{"formula": "orthorhombic Sc5AlN6", "sg": "Cmmm", "xc": "hybrid DFT (HSE06)", "calculated minimum vertical band gap [eV]": 1.244, "direction-averaged hole mass mh (harmonic mean) [m0]": 0.342, "G_Hill [GPa]": 171.6, "polycrystalline Young's modulus (Hill) [GPa]": 408.6, "Poisson's ratio (Voigt–Reuss–Hill average)": 0.191, "polycrystalline P-wave velocity [km s⁻¹]": 10.25}
{"formula": "orthorhombic GaAlAsN", "sg": "Pmc21", "xc": "hybrid DFT (HSE06)", "calculated minimum vertical band gap [eV]": 0.727}
{"formula": "monoclinic InAl3Sb2As2", "sg": "Cm", "case": "under biaxial strain of +1.6% in the (010) plane", "xc": "hybrid DFT (HSE06)", "calculated minimum vertical band gap [eV]": 0.430, "E_strained − E_unstrained [meV atom⁻¹]": 5.402, "mean in-plane stress σ∥ (positive = tensile) [GPa]": 1.950}
{"formula": "trigonal Al8P4As3Sb", "sg": "P3m1", "xc": "hybrid DFT (HSE06)", "calculated minimum vertical band gap [eV]": 1.222, "direction-averaged hole mass mh (harmonic mean) [m0]": 0.286}
{"formula": "PbBiO2Br", "sg": "I4mm", "xc": "WC", "calculated minimum vertical band gap [eV]": 1.892, "experiment": "PbBiO2Br (alloy, I4/mmm): band gap 2.47 eV (optical absorption edge)"}
{"formula": "cubic Sr3GeO5", "sg": "P-43m", "case": "under 5 GPa", "xc": "DFT (r2SCAN)", "calculated minimum vertical band gap [eV]": 2.943}
{"formula": "rhombohedral Cu2TeI6", "sg": "R-3", "xc": "HSE06+D3", "calculated minimum vertical band gap [eV]": 2.127}
{"formula": "HfGeO4", "sg": "Cmmm", "case": "at 20 GPa", "xc": "DD-r2SCANH", "calculated minimum vertical band gap [eV]": 4.641}
{"formula": "Be2Mg2Se3Te", "sg": "R3m", "xc": "DFT-PBEsol", "calculated minimum vertical band gap [eV]": 1.025}
{"formula": "monoclinic strontium scandate", "sg": "P21/m", "xc": "r2SCAN0", "calculated minimum vertical band gap [eV]": 6.942}
{"formula": "orthorhombic CdLuNO", "sg": "Pmma", "case": "same cell size and shape as MgLuNO", "xc": "hybrid DFT (HSE06)", "calculated minimum vertical band gap [eV]": 2.022}
{"formula": "MgGe2S2Se", "sg": "Immm", "xc": "r2SCAN0", "calculated minimum vertical band gap [eV]": 1.931}